DFT results

formula  symmetry  system  theory  remark  result  experimental value
monoclinic Al6N5P  Cm  neutral vacant aluminum site (Va_Al) (site 2 of 6), 36-site supercell  DFT (r2SCAN)  doubtful  largest spin moment on one atom 0.487 μB  -
monoclinic Pd-Ni compound PdNi (100) surface  C2/m  slab thickness = 17.1 Å  DFT (PBEsol)  -  surface energy 1.85 J/m2  -
W2Mo2Ge3Si5  Pm  neutral Ge-on-Mo antisite (next to 3 Ge and 7 Si), 24-atom cell  DFT (PBEsol)  -  density of states within about 0.4 eV of the Fermi level 0.312 states/eV per atom  -
Hf12CoAgBi4  P-62m  -  MACE-MPA-0 (machine-learned potential)  -  shear modulus (Hill average) 46.47 GPa; Young's modulus (Hill average) 122.5 GPa; elastic constant C11 174.6 GPa; elastic constant C12 96.38 GPa; elastic constant C13 86.92 GPa; elastic constant C33 132.0 GPa  -
orthorhombic In5P4As (100) surface  Imm2  slab thickness = 4.2 Å  DFT (PBE)  -  mean distance to the nearest neighbour 2.523 Å; distance between the film's outermost nuclei 3.020 Å; shortest distance between two atoms 2.507 Å  -
orthorhombic gold oxide Au2O3 (010) surface  Fdd2  slab thickness = 9.6 Å  DFT (PBEsol)  -  electron affinity 6.34 eV  -
tetragonal tantalum arsenide TaAs (110) surface  I41md  slab thickness = 7.3 Å  hybrid DFT (HSE06)  -  work function 4.22 eV  -
rhombohedral magnesium indium aluminum oxide MgInAlO4  R3m  -  MACE-MPA-0+D3(BJ) (machine-learned potential)  -  energy of formation -2.63 eV/atom  -
rhombohedral NbSSe  R3m  2D form, 2-layer  PBE+D3(BJ)  -  cleavage energy 0.59 J/m2  -
tetragonal lanthanum rhodium silicide LaRhSi3 (100) surface  I4mm  slab thickness = 8.5 Å  DFT (PBEsol)  -  mean distance to the nearest neighbour 2.508 Å; distance between the film's outermost nuclei 6.368 Å; shortest distance between two atoms 2.289 Å  -
rutile SnO2  P42/mnm  (110) surface, 13.5 Å film  HSE06@PBE  -  theoretical band gap 2.43 eV  SnO2 (P42/mnm): band gap = 3.6 eV (n-type)
monoclinic B4As3Sb  Cm  -  DFT (PBE)  -  theoretical widest gap near the Fermi level 0.875 eV; theoretical gap between filled and empty levels 0.875 eV  -
Nb2Cr2CN  P4mm  (110) surface, 4.3 Å film  DFT (PBE)  doubtful: it includes the strain energy of another functional's geometry  surface energy 2.03 J/m2  -
zinc blende SiGe  -  gallium on the silicon site (Ga_Si), on 1 of 16 sublattice sites  PET-MAD-S 1.6 (machine-learned potential)  -  substitution energy -0.18 eV  -
monoclinic Sb2OS2  C2/m  2D form, 2-layer  r2SCAN+D3(BJ)  -  cleavage energy 0.43 J/m2  -
triclinic yttrium scandium aluminum nitride YSc2AlN4  P1  -  DFT (PBEsol)  -  density 4.715 g/cm³; mean distance to the nearest neighbour 2.120 Å; lattice constant a 5.521 Å; lattice constant b 6.375 Å; lattice constant c 6.407 Å; mean distance from Sc to its 6 nearest neighbours 2.253 Å  -
rhombohedral Ni-Cu-Al compound NiCu2Al (11-20) surface  R-3m  slab thickness = 5.2 Å  DFT (r2SCAN)  -  work function 4.27 eV  -
Hf3Ti2Ga3  P63/mcm  neutral Hf-on-Ti antisite, 32-atom cell, from the pure elements  DFT (PBEsol)  -  defect formation energy 0.20 eV  -
BaSn5  P6/mmm  Sr substituting for Ba, 16.7% Sr  optB88-vdW  doubtful  density of states within about 0.4 eV of the Fermi level 0.472 states/eV per atom  -
trigonal CaSbAsO6  P312  -  DFT (PBEsol)  -  volume 12.5 Å³/atom  -
monoclinic Cd3Mg3Zn2S5Se3  Cm  -  PET-MAD-S 1.6 (machine-learned potential)  -  bulk modulus 57 GPa  -
KO3Cl  -  thin (010)-oriented layer, approx. thickness 8 Å, Se instead of the outermost O  DFT (PBEsol)  -  ionization energy 5.79 eV  -
rhombohedral Au-Ag compound AuAg (11-20) surface  R-3m  slab thickness = 7.3 Å  DFT (PBE)  -  mean distance to the nearest neighbour 2.868 Å; distance between the film's outermost nuclei 5.835 Å; shortest distance between two atoms 2.852 Å  -
tetragonal zircon BiVO4  I41/amd  -  AM05  -  volume 14.4 Å³/atom  volume = 14.63 Å³/atom (diffraction)
rhombohedral SnBiSbTe4  R3m  2D form, 1 ML  DFT-LDA  -  cleavage energy 0.38 J/m2  -
orthorhombic W3PdGe2Si3  Fmm2  -  PET-MAD-S 1.6 (machine-learned potential)  -  energy of formation 0.06 eV/atom  -
molybdenum tungsten telluride MoWTe4  -  2D form  DFT (PBEsol)  -  work function 4.47 eV  -
monoclinic SnSiO4 (100) surface  C2  slab thickness = 9.9 Å  DFT (PBE)  -  ionization energy 6.93 eV  -
monoclinic lanthanum yttrium tantalum oxide LaYTa2O8  C2  neutral antisite yttrium on the tantalum sublattice (Y_Ta) (site 2 of 2), 24-atom supercell, elemental reference states  DFT-LDA  doubtful  defect formation energy 3.96 eV  -
tetragonal Mg3H2Cl4 (100) surface  I4/mmm  slab thickness = 7.3 Å  revPBE+D3(BJ)  doubtful: it includes the strain energy of another functional's geometry  surface energy 0.35 J/m2  -
monoclinic scandium aluminum gallium nitride Sc4AlGaN6  C2/m  -  r2SCAN+D3(BJ)  -  bulk modulus 225 GPa  -
TaWSe2Te2  P3m1  under +2% of biaxial strain in the (0001) plane  DFT-LDA  -  density of states within about 0.4 eV of the Fermi level 0.419 states/eV per atom  -